Within r²SCAN, HfZr₅C₃N₃ [Cm] ((001) biaxial strain, ε = -3.6%) is found to have a unit-cell edge length a of 11.96 Å, a b of 3.112 Å, a unit-cell edge length c of 8.046 Å, a theoretical density of 8.286 g/cm^3, a nearest-neighbor distance averaged over all atoms of 2.231 Å and a shortest C–neighbor distance in the first coordination shell of 2.216 Å.

InBi (indium monobismuthide) [P4/mmm] (external pressure of 1 GPa) was studied in r²SCAN, where its unit-cell edge length a equals 3.387 Å, its unit-cell edge length c equals 5.092 Å, its theoretical density equals 9.206 g/cm^3, its nearest-neighbor distance averaged over all atoms equals 3.387 Å, its shortest Bi–neighbor distance in the first coordination shell equals 3.387 Å and its longest Bi bond length in the first coordination shell equals 3.495 Å.

Ga₄NAs₃ [Cm] (external pressure of 2.5 GPa) was studied in r²SCAN, where its unit-cell edge length a equals 12.48 Å, its b equals 3.782 Å, its unit-cell edge length c equals 6.546 Å, its theoretical density equals 5.660 g/cm^3, its nearest-neighbor distance averaged over all atoms equals 2.190 Å and its shortest As–neighbor distance in the first coordination shell equals 2.348 Å.

Within HSE06, ordered ZnSi₀.₇₅Ge₀.₂₅O₃ [P1̄] (external pressure of 2.5 GPa) is found to have a unit-cell edge length a of 4.843 Å, a b of 4.943 Å, a unit-cell edge length c of 7.045 Å, a theoretical density of 6.011 g/cm^3, a nearest-neighbor distance averaged over all atoms of 1.829 Å and a shortest O–neighbor distance in the first coordination shell of 1.756 Å.

Within HSE06, BaAuAlF6 [P312] (at 1.5 GPa) is found to have a unit-cell edge length a of 5.793 Å, a unit-cell edge length c of 5.029 Å, a theoretical density of 5.400 g/cm^3, a nearest-neighbor distance averaged over all atoms of 1.974 Å and an average distance from the Au site to its 6 nearest neighbors of 2.456 Å.

Ta₂CrMn₃ [R3̄m] (120° magnetically ordered state) was studied in PBEsol, where its unit-cell edge length a equals 4.825 Å, its unit-cell edge length c equals 11.48 Å, its theoretical density equals 12.46 g/cm^3 and its nearest-neighbor distance averaged over all atoms equals 2.499 Å.

In₂HfSiO₇ [Cm] was studied in HSE06, where its unit-cell edge length a equals 6.580 Å, its b equals 8.847 Å, its unit-cell edge length c equals 5.217 Å, its theoretical density equals 6.114 g/cm^3, its nearest-neighbor distance averaged over all atoms equals 1.826 Å and its angle β between the conventional lattice vectors a and c equals 101.3 degrees.

Within r²SCAN, HfMoN₂ [P6̄m2] (external pressure of 8 GPa) is found to have a unit-cell edge length a of 3.126 Å, a unit-cell edge length c of 10.16 Å, a theoretical density of 11.68 g/cm^3, a nearest-neighbor distance averaged over all atoms of 2.174 Å, a shortest Mo–neighbor distance in the first coordination shell of 2.182 Å and a longest Mo bond length in the first coordination shell of 2.219 Å.

Ru₃CoAl₄ [Cmmm] was studied in r²SCAN, where its unit-cell edge length a equals 5.892 Å, its b equals 11.79 Å, its unit-cell edge length c equals 2.954 Å, its theoretical density equals 7.607 g/cm^3 and its nearest-neighbor distance averaged over all atoms equals 2.533 Å.

Within r²SCAN, PtPdSi₂ [P2₁/m] is found to have a unit-cell edge length a of 5.580 Å, a b of 3.560 Å, a unit-cell edge length c of 6.024 Å, a theoretical density of 9.926 g/cm^3, a nearest-neighbor distance averaged over all atoms of 2.427 Å and an angle β between the conventional lattice vectors a and c of 90.19 degrees.

Within HSE06, KAlSe₂ [I4/mcm] is found to have a unit-cell edge length a of 8.120 Å, a unit-cell edge length c of 6.436 Å, a theoretical density of 3.507 g/cm^3, a nearest-neighbor distance averaged over all atoms of 2.615 Å, a shortest K–neighbor distance in the first coordination shell of 3.218 Å and a longest K bond length in the first coordination shell of 3.461 Å.

Sb₂Se₂Te [R3m] was studied in HSE06+D3, where its unit-cell edge length a equals 4.089 Å, its unit-cell edge length c equals 29.55 Å, its theoretical density equals 6.158 g/cm^3, its nearest-neighbor distance averaged over all atoms equals 2.888 Å, its shortest Sb–neighbor distance in the first coordination shell equals 2.795 Å and its longest Sb bond length in the first coordination shell equals 2.997 Å. As measured, it has a = 4.112, c = 29.495 Å (diffraction).

Within r²SCAN, Nb6MoPd [I4/mmm] is found to have a unit-cell edge length a of 4.596 Å, a unit-cell edge length c of 13.10 Å, a theoretical density of 9.121 g/cm^3, a nearest-neighbor distance averaged over all atoms of 2.811 Å, a shortest Pd–neighbor distance in the first coordination shell of 2.810 Å and a longest Pd bond length in the first coordination shell of 2.810 Å.

Within PBEsol, UPt2Ge2 [I4/mmm] is found to have a unit-cell edge length a of 4.088 Å, a unit-cell edge length c of 10.57 Å, a theoretical density of 14.54 g/cm^3 and a nearest-neighbor distance averaged over all atoms of 2.580 Å.

Within r²SCAN, Ba₂Pd₆GaAs [R3̄m] (-1% uniaxial strain parallel to [0001]) is found to have a unit-cell edge length a of 6.690 Å, a unit-cell edge length c of 16.91 Å, a theoretical density of 8.040 g/cm^3, a nearest-neighbor distance averaged over all atoms of 2.619 Å, a shortest Ga–neighbor distance in the first coordination shell of 2.499 Å and a longest Ga bond length in the first coordination shell of 2.499 Å.

Within r²SCAN, CoIn₂ [Fddd] (external pressure of 7.5 GPa) is found to have a unit-cell edge length a of 5.077 Å, a b of 9.228 Å, a unit-cell edge length c of 17.31 Å, a theoretical density of 9.452 g/cm^3, a nearest-neighbor distance averaged over all atoms of 2.608 Å and a shortest Co–neighbor distance in the first coordination shell of 2.597 Å. In the lab, CoIn2 (CuMg2 type, Fddd) at ambient pressure shows a density of 8.68 g/cm³. In the lab, CoIn2 (Fddd) shows a = 5.282, b = 9.402, c = 17.846 Å (diffraction, on the paper's own axes).

La₄In₃ [R3̄] was studied in PBEsol, where its unit-cell edge length a equals 14.57 Å, its unit-cell edge length c equals 6.777 Å, its theoretical density equals 7.196 g/cm^3 and its nearest-neighbor distance averaged over all atoms equals 3.195 Å.

K₂MgCoH₆ [P3̄m1] (external pressure of 10 GPa) was studied in r²SCAN, where its unit-cell edge length a equals 5.186 Å, its unit-cell edge length c equals 4.564 Å, its theoretical density equals 2.616 g/cm^3, its nearest-neighbor distance averaged over all atoms equals 1.830 Å, its shortest K–neighbor distance in the first coordination shell equals 2.578 Å and its longest K bond length in the first coordination shell equals 2.604 Å.

PtMoSe₄ [C2/m] was studied in r2SCAN+rVV10, where its unit-cell edge length a equals 12.81 Å, its b equals 3.534 Å, its unit-cell edge length c equals 6.495 Å, its theoretical density equals 7.848 g/cm^3, its nearest-neighbor distance averaged over all atoms equals 2.533 Å and its angle β between the conventional lattice vectors a and c equals 119.2 degrees.

Within HSE06+D3, alpha-diarsenic tritelluride [C2/m] is found to have a unit-cell edge length a of 14.47 Å, a b of 3.991 Å, a unit-cell edge length c of 9.939 Å, a theoretical density of 6.188 g/cm^3, a nearest-neighbor distance averaged over all atoms of 2.679 Å and an angle β between the conventional lattice vectors a and c of 95.26 degrees. In the lab, it shows a = 14.342, b = 4.016, c = 9.89 Å (300 K, powder X-ray diffraction, on the paper's own axes) and a density of 6.25 g/cm³ (monoclinic).

Sc₅Co₄Pd [P4/mmm] ((001) biaxial strain, ε = -3%) was studied in r²SCAN, where its unit-cell edge length a equals 3.000 Å, its unit-cell edge length c equals 16.64 Å, its theoretical density equals 6.288 g/cm^3, its nearest-neighbor distance averaged over all atoms equals 2.671 Å, its shortest Pd–neighbor distance in the first coordination shell equals 2.858 Å and its longest Pd bond length in the first coordination shell equals 3.498 Å.

Within r2SCAN+D3(BJ), orthorhombic molybdenum(VI) fluoride (remark: doubtful: the pseudopotential, basis or grid may have caused an error) is found to have a unit-cell edge length a of 9.189 Å, a b of 8.406 Å, a unit-cell edge length c of 4.873 Å and a theoretical density of 3.704 g/cm^3. As measured, it has a = 9.559, b = 8.668, c = 5.015 Å (diffraction, on the paper's own axes) and a density of 3.519 g/cm³ (orthorhombic, 77.16 K).

Within PBEsol, V₃Fe₄ [I4/mmm] ((001) biaxial strain, ε = +1%) (remark: doubtful) is found to have a unit-cell edge length a of 2.906 Å, a unit-cell edge length c of 19.46 Å, a theoretical density of 7.604 g/cm^3, a nearest-neighbor distance averaged over all atoms of 2.456 Å, a shortest Fe–neighbor distance in the first coordination shell of 2.450 Å and a longest Fe bond length in the first coordination shell of 2.906 Å.

AuCuO2 [R-3m] was studied in r²SCAN, where its unit-cell edge length a equals 3.492 Å, its unit-cell edge length c equals 16.13 Å, its theoretical density equals 8.554 g/cm^3 and its nearest-neighbor distance averaged over all atoms equals 1.891 Å.

La₃TiSb₅ [P6₃/mcm] was studied in r²SCAN, where its unit-cell edge length a equals 9.642 Å, its unit-cell edge length c equals 6.281 Å, its theoretical density equals 7.049 g/cm^3, its nearest-neighbor distance averaged over all atoms equals 3.043 Å, its shortest Sb–neighbor distance in the first coordination shell equals 2.857 Å and its longest Sb bond length in the first coordination shell equals 3.586 Å. In the lab, La3TiSb5 (P63/mcm) shows a = 9.532 Å (295 K, powder X-ray diffraction).

bismuthinite (bismuth sulphide) (external pressure of 4 GPa) was studied in r2SCAN+D3(BJ), where its unit-cell edge length a equals 10.90 Å, its b equals 3.920 Å, its unit-cell edge length c equals 10.77 Å, its theoretical density equals 7.423 g/cm^3, its nearest-neighbor distance averaged over all atoms equals 2.667 Å and its shortest S–neighbor distance in the first coordination shell equals 2.630 Å. Experimentally, Bi2S3 (Pnma) has a = 11.322 Å (powder X-ray diffraction, on the paper's own axes). Experimentally, Bi2S3 (bismuthinite, Pnma) at ambient pressure has a density of 6.88 g/cm³ (single crystal, X-ray density, X-ray diffraction).

Within HSE06, NaBiS2 [R3m] (R3m order with 40% unlike pairs) is found to have a unit-cell edge length a of 4.000 Å, a unit-cell edge length c of 21.12 Å, a theoretical density of 5.040 g/cm^3 and a nearest-neighbor distance averaged over all atoms of 2.851 Å.

Within r²SCAN, LaCoAl₆ [P4/mmm] is found to have a unit-cell edge length a of 4.205 Å, a unit-cell edge length c of 8.377 Å, a theoretical density of 4.033 g/cm^3 and a nearest-neighbor distance averaged over all atoms of 2.574 Å.

C15b Laves phase MgCu₄Sn was studied in r²SCAN, where its unit-cell edge length a equals 6.992 Å, its theoretical density equals 7.718 g/cm^3, its nearest-neighbor distance averaged over all atoms equals 2.607 Å, its shortest Cu–neighbor distance in the first coordination shell equals 2.461 Å and its longest Cu bond length in the first coordination shell equals 2.483 Å. Experimentally, it has a = 7.044 Å (cubic, ordered Cu2Mg (C15) type, X-ray diffraction).

Within r²SCAN, Ni₃O₄ [Cmmm] is found to have a unit-cell edge length a of 5.830 Å, a b of 7.890 Å, a unit-cell edge length c of 2.857 Å, a theoretical density of 6.066 g/cm^3, a nearest-neighbor distance averaged over all atoms of 1.911 Å and a shortest O–neighbor distance in the first coordination shell of 1.871 Å.

spinel trigermanium tetranitride was studied in HSE06, where its unit-cell edge length a equals 8.186 Å, its theoretical density equals 6.633 g/cm^3, its nearest-neighbor distance averaged over all atoms equals 1.914 Å, its shortest N–neighbor distance in the first coordination shell equals 1.886 Å and its longest N bond length in the first coordination shell equals 1.983 Å. Experiment gives Ge3N4 (Fd-3m) a = 8.213 Å (γ, spinel) and a density of 6.57 g/cm³ (γ, spinel).

BaTa₇O₉ [P4/mmm] was studied in r²SCAN, where its unit-cell edge length a equals 4.191 Å, its unit-cell edge length c equals 12.40 Å, its theoretical density equals 11.80 g/cm^3 and its nearest-neighbor distance averaged over all atoms equals 2.144 Å.